Computed values

We ran r2SCAN+D3(BJ) on Nb$_{2}$S in P4/nmm, no. 129 (uniaxially strained by +1% along [110]) and found that its lowest optical phonon at the zone centre (negative if imaginary) is 72.77 cm⁻¹.

We ran MACE-MPA-0 (machine-learned potential) on Mo2TaVC4 in R-3m and found that its bulk modulus is 331 GPa.

We ran r2SCAN on Mo2W3C5 in Amm2 (on the lattice of Ta2W3C5) and found that its electron-phonon coupling constant λ is 0.179 and its electrons' mean free path at 300 K is 18.98 nm.

We ran PBEsol on ZrNbCSn in P$\bar{3}$m1, no. 164 and found that its volume is 17 Å³ per atom.

We ran HISS on Na$_{2}$GeBr$_{2}$Cl$_{2}$ in Cmmm, no. 65 (remark: doubtful: the cell and its end members may not have kept one structure) and found that its energy of mixing from Na2GeBr4 and Na2GeCl4 in the Cmmm structure is -8.714 meV/atom.

We ran PBEsol on WCdBa$_{2}$O$_{6}$ in I4/m, no. 87 (under 6 GPa) and found that its volume is 14 Å³ per atom.

We ran PBEsol on Sc5InN6 in P2/m and found that its bulk modulus is 207 GPa.

In the lab, LaFeO3 (orthorhombic perovskite, Pnma) shows an ordered moment of 4.6 μB (for Fe). We ran r2SCAN on cubic LaFeO3 in Pm-3m and found that its density of states within about 0.4 eV of the Fermi level is 0.312 states/eV per atom, its spin polarisation near the Fermi level is -38.89 %, its highest zone-centre vibration of the computed cell is 674.5 cm⁻¹ and its largest spin moment on one atom is 3.562 μB.

We ran PET-OMAD-S (machine-learned potential) on AgPdZr in I4mm, no. 107 and found that its bulk modulus is 137 GPa.

We ran PBEsol on Zn$_{2}$FeMn in Fm$\bar{3}$m, no. 225 and found that its net moment is 1.1 μB per atom.

When magnesium acetylide in P4$_{2}$/mnm, no. 136 is calculated with LDA, the calculated smallest direct gap is 2.645 eV.

We ran PET-OMat-S (machine-learned potential) on HgTl$_{2}$SiSe$_{4}$ in I$\bar{4}$2m, no. 121 ((100) plane strained biaxially by -1.5%) and found that its energy relative to the unstrained cell is 2.119 meV/atom and its mean in-plane stress, positive in tension is -0.797 GPa.

When LuZnNO in Pmma, no. 51 is calculated with r2SCAN, the hole mass (harmonic mean over directions) is 0.694 m_e.

When RhGe (Pnma) is measured, the volume is 15.01 Å³/atom (diffraction). When B20 RhGe in P213 is calculated with PBEsol, the volume is 14 Å³ per atom.

When Hg$_{2}$Cd$_{2}$STe$_{3}$ in R3m, no. 160 is calculated with MACE-MPA-0 (machine-learned potential), the bulk modulus is 35 GPa.

We ran PBEsol on Sn$_{2}$Ru in I4/mcm, no. 140 and found that its resistivity at 300 K is 33 μΩ cm.

We ran r2SCAN on Ca2Sn3O8 in C2/m (-2% uniaxial strain along [010]) (remark: without LO-TO splitting) and found that its top optical phonon is 636 cm⁻¹.

We ran LDA on In$_{2}$Zn$_{2}$MgO$_{6}$ in R3m, no. 160 (remark: doubtful: it includes the strain energy of another functional's geometry) and found that its energy of formation is -1.8 eV per atom.

When Na$_{3}$TeF in Pm$\bar{3}$m, no. 221 (uniaxially strained by +1.2% along [111]) is calculated with r2SCAN+D4, the volume is 20 Å³ per atom.

When GaCuTi$_{4}$C$_{2}$ in P$\bar{6}$m2, no. 187 is calculated with HSE06, the calculated band gap is 0.0 eV.

We ran BEEF-vdW on CsLi$_{2}$Cl$_{3}$ in Immm, no. 71 (remark: doubtful: the result may have an error that comes from the set-up or the analysis; without LO-TO splitting) and found that its top optical phonon is 415 cm⁻¹.

When AlWO$_{4}$ in C2/m, no. 12 ((010) plane strained biaxially by -1%) is calculated with PET-OMat-S+D3(BJ) (machine-learned potential) (remark: doubtful; without LO-TO splitting), the top optical phonon is 858 cm⁻¹.

We ran LDA+U on Mn$_{2}$Sr$_{2}$BaO$_{8}$ in R3m, no. 160 and found that its net moment is 0.3 μB per atom.

We ran PBEsol on NbTiSr$_{2}$O$_{6}$ in I4/m, no. 87 and found that its elastic constant C33 is 360.1 GPa, its elastic constant C44 is 35.60 GPa, its Poisson's ratio (Hill average) is 0.327, its longitudinal speed of sound in a polycrystal is 7.003 km/s, its transverse speed of sound in a polycrystal is 3.552 km/s and its elastic Debye temperature is 513.1 K.

When RhV$_{2}$Si$_{2}$ in P4/mbm, no. 127 (constrained to the Ti$_{2}$RhSi$_{2}$ lattice) is calculated with OFR2, the net moment is 0.5 μB per atom.

We ran SOGGA on SnTi in P6$_{3}$/mmc, no. 194 (remark: doubtful: it relaxed to a cell whose proportions differ from the given one's by over 8%) and found that its volume is 21 Å³ per atom.

When ZnRbCsTe in F$\bar{4}$3m, no. 216 is calculated with PBEsol+D3(BJ), the elastic constant C44 is 14.15 GPa, the Poisson's ratio (Hill average) is 0.308, the longitudinal speed of sound in a polycrystal is 2.421 km/s, the transverse speed of sound in a polycrystal is 1.276 km/s and the elastic Debye temperature is 127.6 K.

We ran rSCAN on Zr$_{2}$NS in P6$_{3}$/mmc, no. 194 (constrained to the Zr$_{2}$CS lattice) and found that its density of states within about 0.2 eV of the Fermi level is 0.406 states/eV per atom.

When BaIrRhB2 in I-4m2 is calculated with LAK, the energy of formation is -0.6 eV per atom.

When GaZnCa$_{2}$ in Fm$\bar{3}$m, no. 225 (constrained to the Ca$_{2}$AuGa lattice) is calculated with r2SCAN (remark: without LO-TO splitting), the top optical phonon is 201 cm⁻¹.

We ran MACE-MPA-0 (machine-learned potential) on Ga$_{2}$Au$_{2}$ErSr in P$\bar{3}$m1, no. 164 (remark: without LO-TO splitting) and found that its top optical phonon is 161 cm⁻¹.

When ZnIrNb in P$\bar{6}$m2, no. 187 is calculated with HISS, the calculated band gap is 0.0 eV.